Simulation summary

- (10-10)-oriented cinnabar-type mercury selenide surface: r²SCAN+rVV10 ionization energy 5.7 eV; vs measured: HgSe (F-43m): ionisation energy 5.8 eV (photoelectric threshold)
- CuSO4·H2O in #2: r²SCAN+U magnetic moment 0.0 μB per atom
- (100)-oriented lithium aluminum hydride surface in #30: r2SCAN meta-GGA surface energy 0.6 J/m²
- NaSrNbVO6 in Fdd2: r2SCAN meta-GGA density 4.90 g/cm³, cohesive energy 5.97 eV/atom
- Al3 Fe4 Ge1 in #139, double counting: fixed, bands: pbesol, kelvin: 600: PBEsol+DMFT at 600 K with a fixed double counting, paramagnetic paramagnet's gap by DMFT 0.0 eV, mass enhancement by DMFT 1.97, electronic heat capacity coefficient γ by DMFT, per formula unit 43.5 mJ/(mol K²), paramagnet's largest lasting local moment along one axis by DMFT 0.75 μB, largest instantaneous local moment along one axis by DMFT 1.84 μB
- (100)-oriented Co2 Nb1 Sn1 surface in #139: DFT (PBEsol) work function 4.4 eV
- Ba3 In2 Sb4 in #62, no spin: r2SCAN meta-GGA volume 38 Å³ per atom
- Pt3GeSe5 in P21/m: r²SCAN+rVV10 magnetic moment 0.0 μB per atom
- O4 Sn2 Zr1 in #12: r²SCAN+rVV10 density 5.78 g/cm³, energy above competing phases 297 meV/atom, cohesive energy 5.64 eV/atom
- MnCo2As in I-4m2: r2SCAN meta-GGA formation energy -0.1 eV per atom
- In3 Ni1 O6 in #2: r²SCAN+U (remark: the magnetic order is undecided) magnetic moment 0.1 μB per atom
- AgRuO(PO4) in Pnna: HSE06+D3 volume 13 Å³ per atom
- manganese(III) oxide in #148: r²SCAN+U volume 10 Å³ per atom; vs measured: Mn2O3 (Ia-3): volume 10.48 Å³/atom (diffraction)
- Al2 Hf2 Nb1 Ti1 in #115: r2SCAN meta-GGA (remark: the magnetic order is undecided) largest atomic moment 0.38 μB, magnetisation 0.00 T, size of the spin polarisation at Fermi level 0.00 %, lead of parallel spins over the best other order -4 meV per magnetic atom
- Mo2 Se5 Sn1 in #14: r²SCAN+rVV10 volume 23 Å³ per atom
- (102)-oriented Al2 Fe1 Rh1 surface in #123: DFT (PBEsol) work function 4.8 eV
- Mg4MnV3(PO4)4(OH)F3 in P1: r²SCAN+U density 3.12 g/cm³, energy above competing phases 60 meV/atom
- F13 Ge2 N1 Sc2 in #2: r²SCAN+rVV10 bulk modulus 36 GPa
- bismuth-V, no spin: r²SCAN+rVV10 density 11.36 g/cm³, cohesive energy 2.36 eV/atom, states at Fermi level 0.62 per eV per atom; vs measured: Bi (R-3m): density 9747 kg/m³, or 9.747 g/cm³, cohesive energy 2.15 eV per atom (0 K)
- Mn1 Rh3 Sb4 in #15: r²SCAN+rVV10 largest atomic moment 3.72 μB, magnetisation 0.26 T, size of the spin polarisation at Fermi level 10 %, lead of parallel spins over the best other order 4.9 meV per magnetic atom
- As3 In3 Sn2 in #160: r²SCAN+rVV10 bulk modulus 54 GPa
- MgNiAl5 in Pmma: r2SCAN meta-GGA magnetic moment 0.0 μB per atom
- Co1 Ni4 Sc1 in #216: r2SCAN meta-GGA shear modulus 86 GPa, Young's modulus 222 GPa
- Ba2 O6 Pa1 V1 in #225: HSE06 hybrid DFT computed least direct gap 3.04 eV